Comparing methods with experiment: volume

Zn2(SeO3)F2 (Pnma). Measurements give 12.00 Å³/atom (153 K, diffraction). Calculations give 12.28 Å³/atom with DFT-HSE06 and 12.02 Å³/atom with DFT-r2SCAN.

corderoite (Hg3S2Cl2). Measurements give 25.52 Å³/atom (diffraction). Calculations give 25.64 Å³/atom with DFT-PBEsol, 25 Å³/atom with PBE+D3(BJ), 27.1 Å³/atom with DFT-HSE06, 26.48 Å³/atom with DFT-r2SCAN and 27.83 Å³/atom with DFT-PBE.

Cu5Mn2(PO4)4(OH)2 (P-1). In the lab it is 10.56 Å³/atom (diffraction). Calculations give 10.57 Å³/atom with r²SCAN+U.

KHgSbS3 (C2/c). Experiment gives 26.51 Å³/atom (diffraction). Calculations give 26.41 Å³/atom with r²SCAN+rVV10 and 27.67 Å³/atom with DFT-r2SCAN.

BaHoFe2O5 (Pmma). Experiment gives 12.94 Å³/atom (diffraction) and 12.87 Å³/atom (diffraction). Calculations give 12.94 Å³/atom with r²SCAN+U and 13.4 Å³/atom with PBE+U.

haidingerite (CaHAsO4·H2O). Measurements give 11.07 Å³/atom (diffraction). Calculations give 10.69 Å³/atom with r²SCAN+rVV10.

CsAgUSe3 (Cmcm). Experiment gives 29.85 Å³/atom (153 K, diffraction). Calculations give 29.08 Å³/atom with DFT-PBEsol, 31.7 Å³/atom with MACE-MPA-0 (machine-learned potential), 31.53 Å³/atom with PET-OMat-S (machine-learned potential) and 30.06 Å³/atom with r²SCAN+rVV10.

C7H8ClNO6 (P-1). Measurements give 9.93 Å³/atom (223 K, diffraction). Calculations give 9.37 Å³/atom with r²SCAN+rVV10.

CsTbCdTe3 (Cmcm). In the lab it is 37.03 Å³/atom (293 K, diffraction). Calculations give 36.97 Å³/atom with r²SCAN+rVV10, 34.91 Å³/atom with HSE06+D3, 38.46 Å³/atom with DFT-r2SCAN and 39.35 Å³/atom with DFT-PBE.

La3CoInS7 (P63). Experiment gives 23.24 Å³/atom (173 K, diffraction). Calculations give 23.64 Å³/atom with DFT-r2SCAN.

Na3Ga(PO4)2 (P-1). Measurements give 12.20 Å³/atom (293 K, diffraction). Calculations give 12.12 Å³/atom with DFT-r2SCAN.

BaY2Te4 (Pnma). Experiment gives 34.95 Å³/atom (diffraction). Calculations give 35.65 Å³/atom with DFT-HSE06, 34.49 Å³/atom with HSEsol, 35.34 Å³/atom with r²SCAN+rVV10 and 35.97 Å³/atom with DFT-r2SCAN.

Ba(OH)Br·2H2O (P4/nmm). Experiment gives 12.17 Å³/atom (diffraction). Calculations give 11.97 Å³/atom with r²SCAN+rVV10 and 12.43 Å³/atom with DFT-r2SCAN.

Zr3O5(SO4) (P-3). Measurements give 13.59 Å³/atom (diffraction). Calculations give 13.95 Å³/atom with DFT-r2SCAN and 13.53 Å³/atom with r²SCAN+rVV10.

alpha-Sr2VO4 (I4/mmm). Measurements give 13.22 Å³/atom (diffraction). Calculations give 13.24 Å³/atom with DFT-HSE06, 13.97 Å³/atom with SevenNet-l3i5 (machine-learned potential), 13.09 Å³/atom with DFT-r2SCAN, 12.96 Å³/atom with r²SCAN+D3(BJ)-ATM and 12.87 Å³/atom with DFT-PBEsol.

Ni(NO3)2·6H2O (P-1). Experiment gives 8.61 Å³/atom (100 K, diffraction) and 8.88 Å³/atom (diffraction). Calculations give 8.17 Å³/atom with r²SCAN+U+rVV10.